PET-MAD-S 1.6 (machine-learned potential) gives Nb [No. 70] (under an applied pressure of 9 GPa) an atomic volume of 17.3 A^3/atom. Measurements on Nb (Im-3m) at ambient pressure find a volume of 18.56 Å³/atom (diffraction).

PET-OMat-S (machine-learned potential) predicts that KYTe2 [R3m] has an enthalpy of formation of -1.41 eV per atom.

PET-OMAD-S (machine-learned potential) predicts that InAl2BN4 [No. 111] (+1.2% [001] uniaxial strain) has an orientation-averaged phonon thermal conductivity at 300 K of 46.63 W m⁻¹ K⁻¹, a lattice thermal conductivity perpendicular to the c axis at 300 K of 48.04 W m⁻¹ K⁻¹, a c-axis lattice thermal conductivity at 300 K of 43.83 W m⁻¹ K⁻¹ and an orientation-averaged phonon thermal conductivity at 300 K for isotopically pure material of 47.05 W m⁻¹ K⁻¹.

r2SCAN+SOC gives Au3Cu5 [No. 65] (under an applied pressure of 9 GPa) an electronic density of states near the Fermi level (within about 0.2 eV) of 0.271 states/eV per atom.

GAM predicts that WMo3 [Cmmm] (remark: without LO-TO splitting) has a maximum zone-center phonon frequency (no LO-TO splitting) of 274 cm⁻¹.

DFT (r2SCAN) gives AgAlSe2 [P3m1] (+0.5% uniaxial strain along [1-100]) an atomic volume of 21.4 A^3/atom. When unstrained AgAlSe2 (I-42d) is measured, the volume is 23.83 Å³/atom (diffraction).

DFT-PBEsol gives Sr2CAs2ClBr [No. 8] (remark: without LO-TO splitting) a maximum zone-center phonon frequency (no LO-TO splitting) of 1095 cm⁻¹.

DFT (r2SCAN) gives stannite Cu2HgGeS4 [I-42m] (+1% biaxial strain in the (110) plane, other dimensions held) an average nearest-neighbor distance of 2.317 Å, a d_min(Hg–first shell) of 2.581 Å and a maximum distance from Hg to its first-shell neighbors of 2.586 Å.